Compound	Space group	System	Method	Remark	Result	experiment
Zn3P2S8	No. 118	at the r2SCAN geometry	hybrid DFT (HSE06)	-	calculated direct gap Eg^dir 3.46 eV	band gap = 3.12 eV (optical)
Magnéli phase W10O29	-	-	rev-vdW-DF2	-	unit-cell parameter a 12.120 Å; b lattice parameter 3.798 Å; cell length c 23.774 Å; angle between the a and c axes 94.43 degrees	a = 12.08, b = 3.782, c = 23.62 Å (polycrystal, powder X-ray diffraction, on the paper's own axes)
orthorhombic SrPbO3	Pnma	-	DFT (r2SCAN)	-	unit-cell parameter a 6.013 Å; b lattice parameter 8.355 Å; cell length c 5.876 Å	a = 5.951 Å (powder X-ray diffraction, on the paper's own axes)
CeMoO4Cl	No. 7	-	optB86b-vdW	-	atomic volume 15.3 Å³ per atom	volume = 15.71 Å³/atom (297 K, diffraction)
chromium diantimonide (CrSb2)	No. 58	-	DFT (PBEsol)	-	unit-cell parameter a 5.959 Å; b lattice parameter 6.793 Å; cell length c 3.246 Å	a = 6.034, b = 6.866, c = 3.266 Å (polycrystal, X-ray diffraction, on the paper's own axes)
C14 ScFe2	No. 194	-	PBE+D3	-	atomic volume 13.5 Å³ per atom	ScFe2 (Fd-3m): volume = 14.53 Å³/atom (diffraction)
T′-phase neodymium cuprate	-	at the r2SCAN geometry	r2SCAN with independent particles and HSE06's gap, at long wavelengths	-	index of refraction 2.25; birefringence 0.431	-
Na2Be4(B2O5)(BO3)2	P1	-	HSE06+D3	-	calculated band gap Eg 6.95 eV	-
spinel cadmium indate	No. 227	-	HSE06+D3	-	calculated band gap Eg 2.65 eV	-
gamma′-trinickel aluminide	-	-	r2SCAN+D4	-	atomic volume 10.9 Å³ per atom	-
1T-vanadium diselenide	No. 164	-	DFT-LDA	without LO-TO splitting	maximum zone-center phonon frequency (no LO-TO splitting) 363 1/cm	-
schreibersite (triiron phosphide)	-	-	r2SCAN+D3	-	compression modulus 178 GPa	bulk modulus = 159 GPa (tetragonal schreibersite, powder, 300 K, synchrotron X-ray diffraction in diamond anvil cell)
orthorhombic CsPbBr3	Pnma	on the r2SCAN+rVV10 structure	PBE0	-	calculated direct gap Eg^dir 3.27 eV	-
titanium(III) oxychloride (TiOCl)	No. 59	-	PBE0, Reuss's bound, as under hydrostatic pressure	-	compression modulus 3 GPa	bulk modulus = 31 GPa (orthorhombic layered oxyhalide, ambient-pressure phase, 300 K, synchrotron x-ray powder diffraction)
NaBaP3O9	No. 19	-	BEEF-vdW	-	atomic volume 14.8 Å³ per atom	volume = 14.02 Å³/atom (diffraction)
calcium metavanadate (CaV2O6)	No. 12	-	revPBE	it relaxed far from the starting structure	formation enthalpy -2.51 eV atom⁻¹	formation enthalpy = -2330 kJ/mol (298 K)